Computed values

[PBEsol] Mg6SeTe5 (Cmmm), +2.4% biaxial strain in the (001) plane, other dimensions held: strain energy E_s = 10.23 meV/atom, mean biaxial stress (tension positive) = 2.575 GPa
[PBEsol] Ca2 Se3 Sn2 Te3 (No. 8): average Sn-site bond length (6 nearest neighbors) = 3.061 Å
[PET-OMAD-S (machine-learned potential)] As1 Bi1 Ga1 In1 (No. 25): formation energy per atom = -0.05 eV per atom
[revTPSS] SiSn (Cm), +2% biaxial strain in the (001) plane: mean biaxial stress (tension positive) = 1.093 GPa
[WC] CaCu5-type GdCo₅: magnetic moment = 2.34 μB/atom [experimental value: saturation moment per atom = 0.2667 μB (low-temperature magnetization)]
[r²SCAN] vacancy-ordered double perovskite Cs2SnCl6 (Fm-3m), -1.2% biaxial strain in the (001) plane (remark: doubtful): orientationally averaged effective hole mass (harmonic average) = 1.792 m₀
[SevenNet-0+D3(BJ) (machine-learned potential)] W2S3Se (P-3m1), +2.4% biaxial strain in the (0001) plane, other dimensions held: frequency of the lowest Γ-point optical mode (negative values denote imaginary frequencies) = 11.94 cm-1
[PBEsol] Ga1 Mn1 (No. 123), in the NiMn lattice: electronic density of states near the Fermi level (within about 0.4 eV) = 1.233 states/eV per atom, largest single-site spin moment (m_max) = 1.060 μB
[PBE+U] Co4 Fe1 O7 Sr1 (No. 36): largest single-site spin moment (m_max) = 4.270 μB
[PET-OMAD-S (machine-learned potential)] Al1 B2 In1 N4 (No. 156): C44 = 100.9 GPa
[revTPSS] Ba2BiTaO6 (R-3): atomic volume = 15.9 Å³ per atom
[PBEsol] Al5 Ga1 P6 (No. 157): atomic volume = 20.4 Å³ per atom
[rVV10] C2 Ge3 Si1 (No. 156): lattice parameter along the a axis = 3.146 Å, cell length c = 11.26 Å, mass density = 4.644 g/cc, ⟨d_NN⟩ = 2.046 Å, minimum distance from Ge to its nearest neighbors = 1.946 Å, distance from Ge to its farthest first-shell neighbor = 2.530 Å
[PBE] Ir1 Mn2 Pd1 (No. 12), biaxial ε_∥ = +1%, (001) plane: magnetic moment = 0.00 μB/atom
[PBEsol] TaTiW2 (P2/m): atomic volume = 16.1 Å³ per atom
[PET-OMat-S (machine-learned potential)] Mo3 Nb1 S8 (No. 6) (remark: doubtful: it includes the strain energy of another functional's geometry): formation energy per atom = -0.72 eV per atom
[PBE] Ge1 O2 Pt1 (No. 99) (remark: doubtful: it includes the strain energy of another functional's geometry): formation energy per atom = -0.40 eV per atom
[GW (G0W0@PBE)] CuAlTi2O6 (R3): calculated direct gap E_g,dir = 1.889 eV
[PBEsol] Ga1 In1 O3 (No. 155): CBM effective mass = 0.18 m₀
[PBEsol] Mo5 Nb2 (No. 69), -2% [100] uniaxial strain: distance from Mo to its farthest first-shell neighbor = 3.220 Å, average lateral strain = 0.542 %
[PET-OMat-S (machine-learned potential)] Hf1 N4 Nb3 (No. 44): bulk modulus = 305 GPa
[PBE] VNbO4 (I-4m2): electronic density of states near the Fermi level (within about 0.2 eV) = 0.541 states/eV per atom, spin polarization near the Fermi level = 89.53 %, largest single-site spin moment (m_max) = 1.380 μB
[PBE] Al3 Ga1 N4 (No. 186): atomic volume = 10.9 Å³ per atom
[PBEsol] Ga1 Sb1 (No. 216), in the InSb lattice: ⟨d_NN⟩ = 2.813 Å, average Ga-site bond length (4 nearest neighbors) = 2.813 Å